Calculated properties

Task: estimate the PBE+SOC result for GeSi3 (#160) (ε_biax = +3% in the (0001) plane).
Answer: computed minimum vertical band gap 0.389 eV

Q: What does PW91 give for RbBe2BO3F2 (R32) (-1.2% biaxial strain in the (0001) plane)?
A: The computed minimum vertical band gap is 6.192 eV.
As measured, unstrained RbBe2BO3F2 (R32) has an optical gap of 8.18 eV (UV absorption edge).

Q: What does HSE06@PBE give for Zn2P2O7 (C2/m) (on the lattice of Zn2As2O7)?
A: The computed minimum vertical band gap is 4.980 eV.

Q: What does r²SCAN give for 24R-SiC (R3m)?
A: The computed minimum vertical band gap is 3.251 eV.
Experiment gives SiC (3C, F-43m) a smallest direct gap of 6.0 eV (298 K).